DFT results

Task: estimate the optB88-vdW result for half-Heusler yttrium platinum bismuthide (ε_[111] = -1%, uniaxial).
Answer: E(ε) − E(0) 0.778 meV atom⁻¹ and σ (uniaxial, tension positive) -1.014 GPa

Task: estimate the DFT-PBE result for selenium (Se) (space group #154) (at 4 gigapascals) (remark: doubtful: the gap is so narrow that the bands may be crossed or inverted).
Answer: calculated electronic band gap 0.09 eV
As measured, Se (hexagonal, P3121) at ambient pressure has a band gap of 1.74 eV (300 K).

Task: estimate the PET-OMAD-S (machine-learned potential) result for MoW<sub>2</sub>Si<sub>6</sub> (space group #21) (under +4.5% shear between [100] and [001]).
Answer: E(ε) − E(0) 10.53 meV atom⁻¹ and shear stress σ<sub>s</sub> 5.686 GPa

Task: estimate the DFT-PBEsol result for Ca2AsCl (space group P3m1).
Answer: static ε<sub>r</sub> 9.9

Task: estimate the DFT-PBE result for wurtzite aluminum nitride (remark: without LO-TO splitting).
Answer: top zone-centre optical mode 705 cm⁻¹
Experiment gives AlN (F-43m) a highest zone-centre phonon of 646 cm⁻¹ (film, infrared spectroscopic ellipsometry).

Task: estimate the DFT-PBEsol result for PbLiH<sub>3</sub> (space group #221) (same cell size and shape as LiBaH<sub>3</sub>).
Answer: Voigt–Reuss–Hill shear modulus 23.67 GPa, modulus of elasticity (Hill average) 54.33 GPa, elastic tensor component C<sub>11</sub> 55.28 GPa, elastic tensor component C<sub>12</sub> 10.92 GPa, elastic tensor component C<sub>44</sub> 24.71 GPa and Poisson's ratio (Hill) 0.148

Q: What does SevenNet-0 (machine-learned potential) give for Ta<sub>3</sub>Cu<sub>5</sub> (space group #187)?
A: The lowest Γ-point phonon frequency excluding acoustic modes (imaginary reported as negative) is -39.72 cm⁻¹.

Task: estimate the rSCAN result for Re<sub>3</sub>LaSi<sub>2</sub> (space group #191) (+3% equibiaxial strain in (0001)) (remark: doubtful: the k-mesh, or the interpolation on it, may be too coarse).
Answer: density of electronic states g(E) within roughly 0.2 eV on either side of the Fermi level 0.827 states/eV per atom